| crystal | space group | method | volume [Å³ per atom] | measured |
|---|---|---|---|---|
| CsMn3Br6 | I4/mmm | r2SCAN+U+rVV10 | 32.7 | - |
| CaCu5-type SrPt<sub>5</sub> | - | r2SCAN meta-GGA | 18.7 | volume = 18.35 Å³/atom (diffraction) |
| cubic Ag<sub>3</sub>Sb | Pm-3n | DFT (PBEsol) | 19.1 | Ag3Sb (Pmm2): volume = 18.93 Å³/atom (diffraction) |
| triclinic MnGaSb<sub>2</sub>O<sub>6</sub> | P-1 | r2SCAN+rVV10 | 14.7 | - |
| rhombohedral ScMgMn<sub>6</sub>Ge<sub>5</sub> | R3m | r2SCAN meta-GGA | 15.2 | - |
| orthorhombic CuNiCl<sub>3</sub> | Cmc2<sub>1</sub> | r2SCAN+U | 19.4 | - |
| cubic CsGaBr<sub>3</sub> | Fm-3m | rev-vdW-DF2 | 33.1 | - |
| rhombohedral Be<sub>2</sub>(BO<sub>3</sub>)Br | R-3c | r2SCAN meta-GGA | 13.4 | - |